crystal & space group & case & theory & remark & result & lab value \\
\hline
Ba₂Ta₂O₇ & Cmcm & - & DFT (r2SCAN) & - & net spin moment 0.0 μB/atom & - \\
Lu₃InN₂ & P6₃/mmc & - & r2SCAN+rVV10 & - & volume per atom 17 Å³ per atom & - \\
MgHgSn2P4 & I-4 & - & hybrid DFT (HSE06) & - & computed bandgap energy 1.3 eV & - \\
Sc₅Ru & Cmmm & - & DFT (r2SCAN) & - & maximum local magnetic moment 0.19 μB; volume magnetization μ0M 0.00 T; abs((N_↑ − N_↓)/(N_↑ + N_↓)) at EF 0.00 %; ferromagnetic stabilization energy relative to the lowest competing magnetic order -5 meV per magnetic atom & - \\
MnFe₂Co & I4/mmm & - & DFT (r2SCAN) & - & density 7.98 g/cm^3; E_hull (compound itself excluded from the hull) 195 meV/atom; cohesive energy Ec 4.28 eV/atom; total density of states (TDOS) at EF 0.53 per eV per atom & - \\
Ga₂Ti₂O₇ & P-1 & - & DFT (r2SCAN) & - & shear modulus 93 GPa; E-modulus 244 GPa & - \\
CoGa2S4 & I-4 & - & hybrid DFT (HSE06) & - & phonon mean free path at which the normalized cumulative κL reaches 0.5 (BTE with HSE06, T = 300 K) 156.2 nm; four-phonon scattering fraction for heat-carrying phonons at 300 K (BTE, HSE06) 6.8 %; proportion of κ_lat remaining with grain-boundary scattering in 50 nm grains at 300 K (HSE06 hybrid functional) 29.2 % & - \\
NdBrF₂ & P2₁/m & - & r2SCAN+rVV10 & - & volume per atom 18 Å³ per atom & - \\
Th2Pd & I4/mcm & (312) surface & DFT (r2SCAN) & - & work function φ 3.3 eV & - \\
Ac₆IrO₁₂ & R-3 & - & Boltzmann equation in r2SCAN & without scattering by spins & lattice thermal conductivity anisotropy ratio κ_max/κ_min at 300 K (BTE, r2SCAN) 1.17; minimum principal component of κph(300 K) from the BTE at the r²SCAN level 3.21 W m-1 K-1; directionally averaged lattice contribution to the thermal conductivity at 300 K (DFT, r2SCAN) 3.39 W m-1 K-1 & - \\
Cu₂ZnSnTe₂Se₂ & P1 & - & DFT (r2SCAN) & - & density 5.84 g/cm^3; E_hull (compound itself excluded from the hull) 31 meV/atom; cohesive energy Ec 3.12 eV/atom & - \\
Hg4Te3S & P-4m2 & - & r2SCAN+rVV10 & - & visible light transmittance of a film 10 nm thick 42 %; plasmonic quality factor −ε1/ε2 at 633 nm 0.00; R(633 nm) 37 %; polarization contrast in reflectance at 633 nm 2 points; color coordinate difference a* − b* -1.8 & - \\
ScNi2Ga & Fm-3m & (210) surface, no spin & DFT (r2SCAN) & - & surface formation energy 1.9 J/m2 & - \\
BaZn₂O₃(110) & Cmc2₁ & - & DFT (r2SCAN) & - & surface formation energy 0.7 J/m2 & - \\
MnNi₃Ga & Cmmm & - & DFT (r2SCAN) & - & net spin moment 0.0 μB/atom & - \\
Ta₃GaSi & Pmc2₁ & spin-orbit: if heavy & the Boltzmann equation for a metal (on r2SCAN's electron-phonon coupling, with PBEsol's spin-orbit correction) & - & phonon contribution to the electrical resistivity at 300 K at the r2SCAN level, with any spin-orbit coupling (SOC) correction included 40.64 μΩ-cm; phonon-limited resistivity along the most conductive direction at 300 K 36.52 μΩ-cm; ρ_max/ρ_min over crystal directions 1.22; conduction-electron mean free path at 300 K calculated with r2SCAN plus any correction for spin-orbit interaction 9.6 nm; Drude momentum relaxation time of electrons at 300 K in r2SCAN, with any spin-orbit coupling correction included 20.0 fs; line resistivity at 8 nm linewidth and 300 K (square cross-section, r2SCAN with any spin-orbit coupling correction) 73.2 μΩ-cm & - \\
Nb4AlC2 & Cmcm & - & DFT (r2SCAN) & - & r2SCAN electron-phonon resistivity at 300 K in the lowest-resistivity direction, including any SOC correction 25.22 μΩ-cm & - \\
Cu₃VS₄ & P-43m & - & hybrid DFT (HSE06) & - & volume per atom 20 Å³ per atom & volume = 19.59 Å³/atom (diffraction) \\
Co₇Ir & Fm-3m & - & DFT (r2SCAN) & - & heat of formation 0.0 eV/atom & - \\
Sc3BO6 & Pnma & (100) surface & r2SCAN+rVV10 & - & surface formation energy 1.7 J/m2 & - \\
Ga₄SnO₇ & Pmn2₁ & - & DFT (r2SCAN) & - & net spin moment 0.0 μB/atom & - \\
MnNi₅ & Cmmm & - & DFT (r2SCAN) & - & net spin moment 1.2 μB/atom & - \\
Be2Si2AsP3 & C2 & - & r2SCANh & - & computed minimum direct energy gap 1.87 eV; computed band gap including spin-orbit coupling 1.71 eV; density 2.93 g/cm^3; E_hull (compound itself excluded from the hull) 4 meV/atom & - \\
rubidium aluminate & Fd-3m & - & r2SCAN+rVV10 & - & volume per atom 16 Å³ per atom & volume = 15.47 Å³/atom (diffraction) \\